Simulation summary

ordered In0.5Al0.5P [P-4m2] was studied in PBE0@PBE, where its theoretical bandgap energy equals 2.9 eV. In experiments on In0.5Al0.5P (zincblende random alloy, F-43m), the smallest direct gap is 2.6 eV (film, low-temperature optical absorption).

Within GGA-PBE, intermetallic CoRu [Pm-3m] (on the lattice of CoFe) is found to have a DOS within ~0.2 eV of EF of 1.569 states/eV per atom, a mean carrier speed at the Fermi energy of 3.354 10⁵ m/s, a spin polarisation of the electronic states near the Fermi level of -51.63 % and a maximum local spin moment of 1.253 μ_B.

Within PBE+D3(BJ), defect chalcopyrite mercury thiogallate [I-4] is found to have a mean atomic volume of 23 Å3/atom. As measured, it has a volume of 22.21 Å³/atom (diffraction).

Within rSCAN, TiO2 [P3121] (+1% uniaxial strain along [0001]) is found to have an electron band mass of 1.22 m0. As measured, unstrained TiO2 (anatase, I41/amd) has an electron mass of 1 m_e (approximate).

Within LDA, GeSi2O6 [C2] (remark: doubtful) is found to have a harmonic mean of the directional hole effective masses of 3.304 m0.

the cadmium mercury zinc sulfide Cd3HgZn2S6 [P3m1] was studied in PET-MAD-S 1.6 (machine-learned potential), where its elastic modulus C44 equals 15.66 GPa, its VRH Poisson's ratio equals 0.366, its polycrystalline longitudinal sound velocity equals 4.137 km/s, its transverse wave speed cT in a polycrystalline solid equals 1.902 km/s and its elastic Debye temperature θD equals 222.7 K.

Within GGA-PBEsol, intermetallic CoFe [P-3m1] (remark: doubtful) is found to have a mean atomic volume of 10 Å3/atom. In experiments on CoFe (Pm-3m), the volume is 11.66 Å³/atom (diffraction).

NbS2Cl2 [C2/m] was studied in GLLB-SC, where its harmonic mean of the directional hole effective masses equals 2.199 m0.

Within GGA-PBE, the indium gallium magnesium oxide InGaMgO4 [R3m] is found to have a formation energy of -2.0 eV/atom.

Ge2As2STe4 [Cm] was studied in PET-OMAD-S (machine-learned potential), where its formation energy equals 0.0 eV/atom.

Eu2MgO3 [Immm] (-2.4% biaxial strain in the (010) plane) was studied in GGA-PBEsol, where its magnetic moment per atom equals 2.3 μB/atom.

the copper tin oxide CuSnO2 [P4mm] was studied in MACE-MPA-0 (machine-learned potential) (remark: doubtful: it includes the strain energy of another functional's geometry), where its formation energy equals -0.9 eV/atom.

Within GGA-PBEsol, the strontium hafnium tin oxide Sr2HfSnO6 [I4/m] (-3% biaxial strain in the (001) plane) is found to have a theoretical minimum vertical band gap of 4.582 eV.

ordered Zn0.5Hg0.5Te [P3m1] (on the lattice of CdHgTe2) was studied in GGA-PBEsol, where its bulk elastic modulus equals 27 GPa.

Within Stillinger-Weber (force field), Zn3HgSe2Te2 [P3m1] (+3% biaxial strain in the (0001) plane, other dimensions held) is found to have an energy relative to the unstrained structure of 19.84 meV atom⁻¹ and a mean in-plane stress (negative in compression) of 3.670 GPa.

CaF2-type cobalt disilicide was studied in GGA-PBEsol, where its length of lattice vector a equals 5.313 Å, its mass per unit volume equals 5.099 g/cc and its average nearest-neighbour interatomic distance equals 2.300 Å. When CoSi2 (Fm-3m) is measured, a = 5.376 Å (fluorite type) and the density is 4.9 g/cm³ (300 K).